Calculated properties

LiAgClBr in P4/mmm, #123
functional: PBEsol
lowest zone-center optical phonon frequency (negative if imaginary): -80.93 cm⁻¹
mean high-frequency relative permittivity: 4.582

Ta2NbW3 in Cmmm, #65
functional: PBEsol
ΔH_f: -0.06 eV/atom

wurtzite GaP
functional: WC
m_e*: 0.17 m_0
experimental value: GaP (F-43m): electron mass = 0.25 m_e (n-type, cyclotron mass, B along [100], pulsed-field cyclotron resonance)

MgGaB2C2 in Pmm2, #25
functional: revTPSS
density of states within about 0.2 eV of the Fermi energy: 0.172 states/eV per atom

MgAl2HfO6 in R32, #155
functional: MACE-MPA-0 (machine-learned potential)
ΔH_f: -3.11 eV/atom

WS2, 2D sheet, +1% in-plane uniaxial strain perpendicular to the shortest lattice vector
functional: PBE
CBM depth below vacuum: 3.97 eV

In2Al3N2As3 in R3m, #160
functional: MACE-MPA-0 (machine-learned potential)
remark: without LO-TO splitting
highest optical phonon frequency at Γ: 671 cm⁻¹

SiO2 in P6222, #180, +1.2% biaxial strain parallel to (0001)
functional: Tersoff (force field)
volume: 14.4 Å³/atom
experimental value: unstrained SiO2 (P6222): volume = 13.23 Å³/atom (diffraction)

Sc3AlO6 in Cm, at 4 GPa
functional: PET-OMAD-S+D3(BJ) (machine-learned potential)
volume: 11.1 Å³/atom

RbAgCl2 in P4/mmm, #123
functional: PBEsol
ρ: 4.057 g/cm^3
average distance from each atom to its closest neighbor: 2.986 Å
cell parameter a: 4.256 Å
unit-cell parameter c: 5.971 Å
average Rb-site bond length (6 nearest neighbors): 3.001 Å

PbO, sheet, +0.5% uniaxial strain along a shortest lattice vector
functional: SevenNet-0+D3(BJ) (machine-learned potential)
remark: without LO-TO splitting
highest optical phonon frequency at Γ: 456 cm⁻¹

Pd
functional: r2SCAN
C44: 61.15 GPa
Poisson's ratio (Hill): 0.397
longitudinal acoustic velocity (polycrystalline average): 4.520 km s⁻¹
transverse acoustic velocity v_T in polycrystalline form: 1.870 km s⁻¹
elastic-constant Debye temperature T_D: 255.5 K
experimental value: C44 = 70.8 GPa (fcc, single crystal), Poisson's ratio = 0.393 (polycrystal, 291 K, cast), longitudinal speed of sound = 4540 m/s (fcc, 293 K), transverse speed of sound = 1900 m/s (fcc), Debye temperature = 275 K (fcc, calorimetric, approximate)

Si5C4Sn in R3m
functional: LDA
remark: doubtful: it includes the strain energy of another functional's geometry
ΔH_f: 0.12 eV/atom

ordered Ta0.2Nb0.8N in C2/m, #12, 10 GPa
functional: r2SCAN
cell parameter a: 10.32 Å
unit-cell edge length b: 3.036 Å
unit-cell parameter c: 7.673 Å
ρ: 9.840 g/cm^3
average distance from each atom to its closest neighbor: 2.145 Å
minimum first-shell coordination distance d_min of Nb: 2.158 Å

ordered Hf0.25Zr0.75O2 in I-42m, #121
functional: PBEsol
remark: without LO-TO splitting
highest optical phonon frequency at Γ: 691 cm⁻¹

Ti in Im-3m, #229
functional: PBEsol
density of states within about 0.2 eV of the Fermi energy: 2.170 states/eV per atom
Fermi velocity averaged over the Fermi surface: 3.097 10⁵ m/s

ordered Zr0.25Ti0.75O2 in P-4m2, #115, ε_[001] = -3%, uniaxial
functional: PET-MAD-S 1.6 (machine-learned potential)
strain energy: 4.353 meV per atom
longitudinal stress in uniaxial tension (+) or compression (−): -3.919 GPa

HfSi5N8 in Pm, #6, +3.6% biaxial strain parallel to (001)
functional: PET-MAD-S 1.6+D3(BJ) (machine-learned potential)
volume: 11.8 Å³/atom

CuAu-ordered GaAlAs2 in P-4m2
functional: LDA
direction-averaged hole mass m_h (harmonic mean): 0.155 m_0

Ti4CN3 in Pmmm
functional: LDA
ΔH_f: -1.90 eV/atom

cubic SrSnO3 in Pm-3m, #221
functional: GW (G0W0@PBE)
theoretical bandgap energy: 3.03 eV
experimental value: SrSnO3 (Pnma): optical gap = 3.88 eV (298 K, direct allowed transition, undoped, UV-visible absorption)

cubic SrVO3 in Pm-3m, -1.5% biaxial strain in the (110) plane
functional: PW91
remark: doubtful
spin polarisation near the Fermi level: 19.69 %
largest atomic spin magnetic moment: 0.433 μ_B

ZnO in P63mc, #186
functional: PBE
ρ: 5.449 g/cm^3
average distance from each atom to its closest neighbor: 2.004 Å
cell parameter a: 3.277 Å
unit-cell parameter c: 16.00 Å
average O-site bond length (4 nearest neighbors): 2.005 Å
experimental value: ZnO (zincite, P63mc): density = 5.6 g/cm³ (synthetic)

InGaAl2Se6 in R3, #146
functional: MACE-MPA-0 (machine-learned potential)
remark: without LO-TO splitting
highest optical phonon frequency at Γ: 262 cm⁻¹

Hf2TiS6 in C2/m, #12, -1% biaxial strain parallel to (001)
functional: LAK
direction-averaged hole mass m_h (harmonic mean): 0.689 m_0

Sc2TaNbO8 in C2, on the lattice of Y2TaNbO8
functional: PBE
average distance from each atom to its closest neighbor: 1.970 Å
average Sc-site bond length (8 nearest neighbors): 2.365 Å

NaCa2Nb3O10 in P4/mmm
functional: PBEsol
theoretical min. direct gap: 2.010 eV

TaSnS2 in P63/mmc, #194, +1% biaxial strain parallel to (0001)
functional: PET-MAD-S 1.6 (machine-learned potential)
strain energy: 2.508 meV per atom
mean in-plane stress (negative in compression): 1.858 GPa

KBiZr2O6 in P4/mmm, #123
functional: PBEsol
theoretical min. direct gap: 2.573 eV

CaZn2P2 in P-3m1, #164
functional: PET-OMAD-S (machine-learned potential)
volume: 18.5 Å³/atom
experimental value: volume = 19.31 Å³/atom (diffraction)

CeGdCuO4 in Cmcm, #63
functional: HSE06
largest atomic spin magnetic moment: 6.873 μ_B

CoNiO3 in R-3, -4.5% biaxial strain in the (0001) plane
functional: PBEsol
remark: doubtful
strain energy: 47.51 meV per atom